DFT results

* Hf₄Nb₂TiC₇ (Imm2, no. 44), neutral C monovacancy (V(C)) (site 6 of 7), calculated in a cell of 28 atoms: SG4 density of states within about 0.4 eV of the Fermi energy 0.244 states/eV per atom
* Sr₂FePbO₆ (P2₁/c, no. 14), neutral Fe antisite on the Pb site (Fe(Pb)), calculated in a cell of 40 atoms: PBEsol (remark: not the ground state) density of states within about 0.4 eV of the Fermi energy 0.229 states/eV per atom, spin polarisation near the Fermi level -23.10 %, total spin magnetic moment of the cell 17.54 μ_B, largest local spin magnetic moment μ_spin 2.905 μ_B
* WMoRhAl₅ (P4/mmm, no. 123), Si-for-Al substitution (Si(Al)) (next to 6 Al, 2 Mo, 2 Rh and 2 W), 1 out of 20: r2SCAN+SOC density of states within about 0.4 eV of the Fermi energy 0.594 states/eV per atom
* Hf5S5Se3Te2 (Cm), sheet, 2 layers: HSE06+D3 ionization potential 5.38 eV
* YbPd₂Si (010) surface (Pnma, no. 62), 6.9 Å thick film: r2SCAN E_surf 1.53 J/m²
* CdSnO2 (Pmm2), neutral Cd vacancy (site 1 of 2), 24-atom cell, from the pure elements: HSE06+D3(BJ) (remark: doubtful: it includes the strain energy of another functional's geometry) defect formation energy 2.74 eV
* NbRu₄CuAl₄ (Amm2, no. 38): MACE-MPA-0 (machine-learned potential) incompressibility 201 GPa
* Ca₂PbBr₆, 2D sheet: HSEsol electron affinity (EA) 3.34 eV
* LaRh₂Zn₃ (P6/mmm, no. 191), neutral Rh monovacancy (V(Rh)), calculated in a cell of 36 atoms: HSE06 density of states within about 0.4 eV of the Fermi energy 0.404 states/eV per atom
* ScTe₂ (100) surface (Immm, no. 71), 11.7 Å thick film: PBEsol E_surf 0.77 J/m²
* YZn₂Ge₂ (Cmcm, no. 63): PBEsol E_f -0.43 eV per atom
* trirutile-type MgTa₂O₆, H-for-O substitution (H(O)) (site 2 of 2), 1 out of 24: r2SCAN (remark: doubtful: the moment doesn't fit the electron count, so bands are partly filled on this k-mesh) theoretical largest eigenvalue gap in the neighborhood of the Fermi level 3.520 eV, theoretical HOMO-LUMO energy gap ΔEHL 0.000 eV [measured: undoped MgTa2O6 (P42/mnm): band gap 4.28 eV (absorption edge in optical transmission)]
* FeCoGa (I4mm, no. 107), neutral Ga antisite on the Co site (Ga(Co)), calculated in a cell of 27 atoms: PBEsol+DMFT largest local d moment surviving at long times in the paramagnet 1.678 μ_B, instantaneous d-shell moment (maximum over sites) 2.252 μ_B
* CrNi₃S₄ (P-43m, no. 215), P-for-S substitution (P(S)), 1 out of 16: PBEsol cell parameter a 5.117 angstrom, doped-site bond distance d_avg, averaged over the 4 nearest neighbours 2.204 angstrom, volume change per atom -0.650 %
* Y₂IrIn (P4/mmm, no. 123), neutral Ir monovacancy (V(Ir)), calculated in a cell of 32 atoms: r2SCAN+SOC density of states within about 0.4 eV of the Fermi energy 0.504 states/eV per atom
* NbPd14Ag (P4/mmm), Fe substituting for Pd (site 1 of 5), 1 in 28: LDA density of states within about 0.4 eV of the Fermi energy 1.060 states/eV per atom, spin polarisation near the Fermi level -5.45 %, total spin magnetic moment of the cell 4.43 μ_B, largest local spin magnetic moment μ_spin 3.196 μ_B